Crystal  Space group  Case  Functional  Remark  Net magnetic moment [μB per atom]  expt.
Ca2Ni12As7  No. 174  -  PBE  -  0.00  -
WTiV2O8  No. 65  -  r2SCAN  -  0.32  -
BaSrCr2O6  No. 194  -  r2SCAN  -  0.00  -
NiFe  P-6m2  -1.6% uniaxial strain along [1-100]  PBEsol  -  1.55  unstrained Fe0.5Ni0.5 (alloy, Fm-3m): saturation moment per atom = 1.65 μB (magnetisation)
rutile-type FeF2  -  -  PBEsol+U  -  0.00  FeF2 (amorphous): saturation moment per atom = 1.3 μB (film, approximate; saturated at high field, below 21 K, magnetization)
CoFe  Cmm2  +1.5% biaxial strain in the (010) plane  PBEsol  -  2.12  unstrained CoFe (Pm-3m): saturation moment per atom = 2.5 μB (0 K)
Na2Mn2PAs  No. 99  AFM, alternating (100) planes  AM05  -  0.00  -
Hf3Ni3Sb4  No. 220  -  PBE  -  0.00  -
Cu2Sc3GaO8  No. 166  +1.5% (11-20) biaxial strain  HSE06  -  0.14  -
MnFeSi  No. 194  -  PBE  -  0.90  -
CaCrF4  No. 140  ferromagnetic  PBEsol  -  0.67  -
Fe4Co3Ni  No. 123  -  WC  -  2.12  -
Sr2RuNbO6  No. 87  -4.5% (001) biaxial strain, out-of-plane dimension fixed  PBE  -  0.10  -
YCrO3  R-3c  -  r2SCAN  -  0.00  -
La2RuAlO6  No. 225  -  PBEsol  doubtful  0.06  -
CsCl-type MnHg  -  -  PBE  not the ground state  1.96  -
KMnCO3F  No. 187  -  r2SCAN  not the ground state  0.71  -
Pb2RuNbO6  I4/m  -  PBE  -  0.10  -
NaTiSSe  No. 25  +3% (001) biaxial strain  HSE06  -  0.25  -
B2 VFe  -  -1% (001) biaxial strain  revPBE  -  0.40  unstrained VFe (CuZn type, Pm-3m): saturation moment per atom = 0.49 μB (0 K, ordered state)
Mn3GeC  No. 140  -  PBE  -  1.04  -
SrMn2As2  No. 164  ferromagnetic  LDA  -  0.85  -
Pd3Fe2Ge4O14  No. 150  -  r2SCAN  -  0.17  -
ZnVO3  No. 63  -  PBEsol  -  0.20  -
Mo6CoIr  No. 200  +0.75% (111) biaxial strain  PBE  -  0.24  -
L12 PtNi3  No. 221  same cell size and shape as MnNi3  WC  -  0.52  unstrained PtNi3 (Cu3Au type, Pm-3m): saturation moment per atom = 0.415 μB (0 K, ordered state)
CsRbMnHgF6  No. 129  -  HSEsol  -  0.30  -
Fe4CoNi3  No. 139  [001] axis strained by +3%, remaining dimensions unchanged  PBEsol  -  1.68  -
Ba4EuTi2N6  No. 2  -  PBE+U  -  0.54  -
VFe4  Fmmm  -  PBEsol  -  1.54  -
PbReSe4  No. 156  under 0.5 GPa pressure  LDA  -  0.11  -
Pt3Fe  P4/mmm  +3.6% biaxial strain in the (001) plane  PBE  -  0.00  unstrained Fe0.25Pt0.75 (alloy, Fm-3m): saturation moment per atom = 0.94 μB (4.2 K, magnetization)